{"compound": "TiPt8", "space_group": "I4/mmm", "method": "GFN1-xTB (tight binding)", "mean atomic volume [Å³ per atom]": 16.8, "observed": "volume 14.96 Å³/atom (diffraction)"}
{"compound": "CaAgSe2", "space_group": "P4/mmm", "method": "WC", "ΔHf [eV per atom]": -1.00}
{"compound": "MoMnCo6", "space_group": "P-6m2", "method": "MACE-MPA-0 (machine-learned potential)", "mean atomic volume [Å³ per atom]": 11.4}
{"compound": "SnAt2", "space_group": "R-3m", "method": "r2SCAN+rVV10", "ρ [g/cm3]": 6.944, "⟨dNN⟩ [Å]": 3.263, "unit-cell parameter a [Å]": 4.536, "lattice parameter c [Å]": 43.38, "Sn-site bond length averaged over the 6 nearest neighbours [Å]": 3.263}
{"compound": "Bi8Te3", "space_group": "R-3m", "system": "at 4 GPa", "method": "LDA", "theoretical VBM–CBM gap [eV]": 0.00}
{"compound": "Sc5HfN6", "space_group": "C2/m", "system": "-0.5% uniaxial strain along [100]", "method": "HSE06", "theoretical VBM–CBM gap [eV]": 0.00}
{"compound": "BaCaPBr", "space_group": "R-3m", "method": "PBEsol", "GH [GPa]": 12.27, "modulus of elasticity (Hill average) [GPa]": 31.99, "C11 [GPa]": 53.60, "C12 [GPa]": 31.56, "C13 [GPa]": 23.11}
{"compound": "C2H3CuClN", "space_group": "P21/m", "system": "on the lattice of C2H3AuClN", "method": "HSE06+BSE", "lowest direct exciton binding energy [eV]": 1.813, "lowest optically allowed excitonic transition energy [eV]": 2.654, "optical absorption threshold at 10 per micron [eV]": 2.638, "reflectance (589 nm) [%]": 10.78, "n at 589 nm": 1.978}
{"compound": "LaSc3O6", "space_group": "Imm2", "system": "+0.5% biaxial strain in the (010) plane", "method": "mBJ", "mh* (harmonic average over directions) [m0]": 1.394}
{"compound": "Rb2Sb2OSe3", "space_group": "P1", "method": "PBEsol+D3", "theoretical smallest valence-to-conduction band gap at the same k-point [eV]": 2.049}
{"compound": "MnPtNiGa", "space_group": "F-43m", "system": "at 4 GPa", "method": "PBEsol", "mean atomic volume [Å³ per atom]": 12.9}
{"compound": "Rh2Co3", "space_group": "Fmmm", "method": "WC", "magnetic moment [μB per atom]": 1.25}
{"compound": "CrAlF6", "space_group": "P4/mmm", "system": "spins parallel", "method": "r2SCAN", "mean atomic volume [Å³ per atom]": 12.7}
{"compound": "TiRu5Al4", "space_group": "P4/mmm", "system": "at 10 GPa", "method": "HSE06", "DOS within ~0.2 eV of EF [states/eV per atom]": 0.416}
{"compound": "Hf2Zr2Al3", "space_group": "P6/mmm", "method": "LDA", "theoretical VBM–CBM gap [eV]": 0.00}
{"compound": "Al5N2PAs2", "space_group": "R3m", "system": "R3m order with 20% unlike pairs", "method": "r2SCAN", "unit-cell parameter a [Å]": 3.614, "lattice parameter c [Å]": 44.99, "ρ [g/cm3]": 3.365, "⟨dNN⟩ [Å]": 2.129}